DFT results

## tetragonal Lu2ZrSbO4 (P4/mmm)
DFT (r2SCAN) results
volume: 15.4 Å³/atom

## tetragonal NaPbIF2 (I4mm)
HSE06+D3 results
volume: 21.1 Å³/atom

## orthorhombic IrPt2Zn5 (Pnma)
r2SCAN+rVV10 results
volume: 13.8 Å³/atom

## Rb2NaBiF6 (Fm-3m)
r2SCAN+rVV10 results
volume: 17.7 Å³/atom
lab value: volume = 18.24 Å³/atom (diffraction)

## Mn2Sb2O7 (Fd-3m)
r2SCAN+U results
volume: 11.9 Å³/atom
lab value: Mn2Sb2O7 (P3121): volume = 11.81 Å³/atom (diffraction)

## trigonal TlGa(SO4)2 (P321)
DFT (r2SCAN) results
volume: 14.5 Å³/atom

## monoclinic Rb2NaLuBr6 (P21/c)
r2SCAN+rVV10 results
volume: 33.0 Å³/atom

## orthorhombic LaCuGa (Pnma)
DFT-LDA results
volume: 19.1 Å³/atom

## triclinic LaSb(BO3)2 (P-1)
DFT (PBE) results
volume: 13.7 Å³/atom

## rhombohedral CsMgH3 (R-3m)
DFT (r2SCAN) results
volume: 16.6 Å³/atom

## orthorhombic Cs2BeS2 (Ibam)
HSEsol results
volume: 28.5 Å³/atom

## cubic SnBr2 (tin(II) bromide) (Fm-3m)
r2SCAN+rVV10 results
volume: 31.4 Å³/atom

## orthorhombic Ta3B (Cmcm)
DFT (r2SCAN) results
volume: 15.0 Å³/atom

## tetragonal PaTiAs (P4/nmm)
DFT (r2SCAN) results
volume: 20.3 Å³/atom

## hexagonal K2Na2O(O2) (P-6m2)
DFT (r2SCAN) results
volume: 16.1 Å³/atom

## triclinic Mn2WF7 (P-1)
r2SCAN+U results
volume: 13.3 Å³/atom

## Cu2TeSe3 (P63cm)
r2SCAN+rVV10 results
volume: 24.3 Å³/atom

## monoclinic TlLu3Sc4O12 (Pm)
hybrid DFT (HSE06) results
volume: 12.0 Å³/atom

## rhombohedral Ir3GaSnS2 (R-3m)
DFT (r2SCAN) results
volume: 17.2 Å³/atom

## tetragonal KAg2PbTe4 (I4mm)
DFT (r2SCAN) results
volume: 30.2 Å³/atom

## hexagonal SrAuBi (P63mc)
DFT (PBE) results
volume: 30.5 Å³/atom
lab value: SrAuBi (P63/mmc): volume = 28.80 Å³/atom (diffraction)

## orthorhombic CsSbTeO6 (Imma)
DFT (PBEsol) results
volume: 15.0 Å³/atom

## KVN2 (I-42d)
DFT (r2SCAN) results
volume: 15.9 Å³/atom

## orthorhombic NiMn2P3O9F3 (Cmc21)
r2SCAN+rVV10 results
volume: 11.7 Å³/atom